Experiment gives HO (P41212) at ambient pressure a volume of 8.24 Å³/atom (diffraction). solid hydrogen peroxide (HO) (at a pressure of 8 GPa) was studied in vdW-DF-cx, where its volume equals 6.0 Å³/atom. Within DFT (PBEsol), Al4 As1 N2 P1 (I-4) is found to have a volume of 15.0 Å³/atom. Sc1 Si2 W2 (P4/mbm) was studied in r²SCAN+SOC, where its volume equals 15.3 Å³/atom. Measurements on unstrained BaSi2 (P-3m1) find a volume of 25.20 Å³/atom (diffraction). Within DFT (r2SCAN), EuGe2-type BaSi2 (under biaxial strain of +0.75% in the (0001) plane) is found to have a volume of 25.8 Å³/atom. O3 Sn1 Ti1 (P21/m) was studied in rVV10, where its volume equals 14.9 Å³/atom. Al1 Ge1 Re1 (P4/nmm) was studied in PET-OMAD-S (machine-learned potential), where its volume equals 14.3 Å³/atom. Ag2LiAsTeSe3 (P1) was studied in DFT (PBEsol), where its volume equals 24.5 Å³/atom. Experiment gives ZnMn (Pm-3m) a volume of 14.47 Å³/atom (diffraction). B2 ZnMn (Pm-3m) was studied in hybrid DFT (HSE06), where its volume equals 15.5 Å³/atom.